First-principles data

DFT-r2SCAN gives NaTi2Mn6O13 [R-3] a net magnetization of 1.14 μB per atom. GFN1-xTB (tight binding) predicts that Pb2SeTe [P4mm] (+1% uniaxial strain along [001], other dimensions held) (remark: without LO-TO splitting) has a highest optical phonon frequency at Γ of 154 cm-1. PBE+D3(BJ) gives Hf3S2Se3Te [P3m1] (-1.2% biaxial strain in the (0001) plane) a density of states within about 0.2 eV of the Fermi energy of 0.179 states/eV per atom, an E_strain of 3.161 meV/atom and a direction-averaged in-plane stress σ_ip (positive for tension) of -1.781 GPa. DFT-PBE gives In2Al2NAs3 [R3m] (remark: doubtful: it includes the strain energy of another functional's geometry) a formation energy per atom of -0.20 eV/atom. DFT-PBE predicts that In5GaN6 [Pmm2] has a volume of 15.3 Å^3/atom. DFT-PBE gives ordered Ge0.75Si0.25 [Cm] (+4.5% shear strain between [001] and [010]) an average nearest-neighbor distance of 2.427 Å, a d_min(Si–first shell) of 2.382 Å and a maximum first-shell bond length around silicon of 2.465 Å. PET-OMat-S (machine-learned potential) gives cubic SrRuO3 [Pm-3m] (at 12 GPa) (remark: not the ground state) a volume of 11.7 Å^3/atom. In the lab, SrRuO3 (Pnma) at ambient pressure shows a volume of 12.08 Å³/atom (diffraction). DFT-PBE gives Nb2CN [Pmmm] (+2.25% uniaxial strain along [010]) a computed band gap of 0.00 eV. DFT (LDA) predicts that Fe6TeSe5 [R3] has a net magnetization of 0.00 μB per atom. DFT-PBE gives Ge3Sn [P-6m2] a formation energy per atom of 0.06 eV/atom. vdW-DF-cx predicts that PbSc2B2Se7 [R32] (remark: doubtful: it includes the strain energy of another functional's geometry) has a formation energy per atom of -0.59 eV/atom. DFT-PBE predicts that InNO4 [P3_221] (-3% uniaxial strain along [11-20], other dimensions held) has an E_strain of 5.362 meV/atom and an applied uniaxial stress (σ > 0 for tension) of -5.071 GPa. PW91 predicts that CdMnBi2 [P4/nmm] has a volume of 25.9 Å^3/atom. HSE06@PBE gives a 2D sheet of ordered SiAs0.5P0.5 a computed band gap of 2.46 eV. DFT-r2SCAN gives ZrNbN2 [R-3m] a density of states within about 0.2 eV of the Fermi energy of 0.352 states/eV per atom and an average band velocity magnitude at E_F of 8.409 10⁵ m/s. DFT-PBEsol gives Ta2Nb3C5 [P-6m2] (on the lattice of Ta2Nb3N5) a density of states within about 0.2 eV of the Fermi energy of 0.728 states/eV per atom.